At the PBEsol level, the magnesium nickel oxide Mg₂Ni₃O₈ [P6₃mc] shows a volume per atom of 10 Å3/atom.
At the PBEsol level, ordered Ge₀.₅Si₀.₅O₂ [P2₁] (+1.5% [100] uniaxial strain) shows a volume per atom of 16 Å3/atom.
According to GFN1-xTB (tight binding), WSeS [P6̄m2] (-1.2% isotropic strain within the (0001) plane) has a volume per atom of 18 Å3/atom.
According to r²SCAN+rVV10, Ta₂NiP₃F₃ [Cm] has a volume per atom of 16 Å3/atom.
According to PBE, the iron cobalt boride FeCoB₂ [P2₁/m] (+0.8% isotropic strain within the (001) plane) has a volume per atom of 8 Å3/atom.
According to PBEsol, the Cu-Au-Ag compound Cu₂AuAg [Pmm2] (+0.5% isotropic strain within the (001) plane) has a volume per atom of 14 Å3/atom.
According to optB88-vdW, AgInBr2 [P-3m1] (+3% biaxial strain in the (0001) plane) has a volume per atom of 30 Å3/atom.
According to GFN1-xTB (tight binding), In3GaN4 [Cm] has a volume per atom of 16 Å3/atom.
At the rigid-ion Morse (force field) level, Ba2ZrTiO6 [Amm2] (+1.5% biaxial strain in the (001) plane) (remark: doubtful) shows a volume per atom of 14 Å3/atom.
According to LAK, InAsN₂ [P4̄m2] has a volume per atom of 15 Å3/atom.
According to PET-OMat-S+D3(BJ) (machine-learned potential), rutile-type ZrO₂ (+2.4% isotropic strain within the (100) plane) has a volume per atom of 13 Å3/atom. Experiment gives unstrained ZrO2 (P21/c) a volume of 11.74 Å³/atom (diffraction).
According to PBE, ordered CdSe₀.₅Te₀.₅ [R3m] has a volume per atom of 33 Å3/atom.
At the PET-OMat-S (machine-learned potential) level, the barium titanium molybdenum oxide Ba₂TiMoO₆ [Fm3̄m] shows a volume per atom of 14 Å3/atom.
According to PBEsol+D3, ordered Cd₀.₅Zn₀.₅Te [P3m1] has a volume per atom of 30 Å3/atom.
According to MACE-MPA-0 (machine-learned potential), cubic perovskite AlYO₃ has a volume per atom of 10 Å3/atom. Experiment gives AlYO3 (P63/mmc) a volume of 12.34 Å³/atom (diffraction).
At the PBE+D3 level, SrLi₄Se₂I₂ [P4/mmm] shows a volume per atom of 27 Å3/atom.
At the PBE level, GeSi₂N₄ [Pm] (-0.75% isotropic strain within the (100) plane) shows a volume per atom of 11 Å3/atom.
At the AM05 level, ordered Cd₀.₂₅Zn₀.₇₅Te [Amm2] (+2.4% [001] uniaxial strain) shows a volume per atom of 30 Å3/atom.
According to PET-MAD-S 1.6 (machine-learned potential), Zn₃CdS₃Se [Pm] (+1.5% isotropic strain within the (001) plane) has a volume per atom of 22 Å3/atom.
At the GFN1-xTB (tight binding) level, ordered Si₀.₅Ge₀.₅ [P3m1] (+1.5% isotropic strain within the (112̄0) plane) shows a volume per atom of 24 Å3/atom.
At the rigid-ion Morse (force field) level, rutile GeO₂ shows a volume per atom of 9 Å3/atom. Experiment gives it a volume of 9.20 Å³/atom (diffraction).
At the EAM (force field) level, the Fe-Co-Ni compound Fe₃Co₂Ni [Cmmm] (-3% [100] uniaxial strain) (remark: doubtful: it relaxed to a cell whose proportions differ from the given one's by over 8%) shows a volume per atom of 11 Å3/atom.
At the PET-OMat-S (machine-learned potential) level, the scandium gallium oxide ScGaO₃ [R3c] shows a volume per atom of 11 Å3/atom.
According to LDA, B3 AlAs (under 2 GPa) has a volume per atom of 22 Å3/atom. In the lab, AlAs (F-43m) at ambient pressure shows a volume of 22.67 Å³/atom (diffraction).
According to r2SCAN, the yttrium oxide Y₂O₃ [P4₂/mcm] has a volume per atom of 16 Å3/atom. Experimentally, Y2O3 (Ia-3) has a volume of 14.81 Å³/atom (diffraction).
At the LDA level, GaN [P-6m2] shows a volume per atom of 13 Å3/atom. In the lab, GaN (P63mc) shows a volume of 11.52 Å³/atom (diffraction).
According to LDA, ordered Al₁.₅Ga₀.₅O₃ [R3] has a volume per atom of 9 Å3/atom.
According to r2SCAN, ordered Si₂.₅Ge₀.₅N₄ [Cc] has a volume per atom of 11 Å3/atom.
According to LDA, KAsF₆ [R3̄] has a volume per atom of 12 Å3/atom. In the lab, KAsF6 (R-3) shows a volume of 14.17 Å³/atom (291 K, diffraction).
At the PBEsol level, ordered W₀.₅Mo₀.₅C [P6₃/mmc] (-0.75% isotropic strain within the (0001) plane) shows a volume per atom of 10 Å3/atom.
According to PET-OMAD-S (machine-learned potential), chalcopyrite GaAgTe₂ has a volume per atom of 30 Å3/atom. Experimentally, it has a volume of 29.51 Å³/atom (diffraction).
According to r2SCAN, the lithium tin fluoride Li₂SnF₆ [P3̄1m] has a volume per atom of 11 Å3/atom.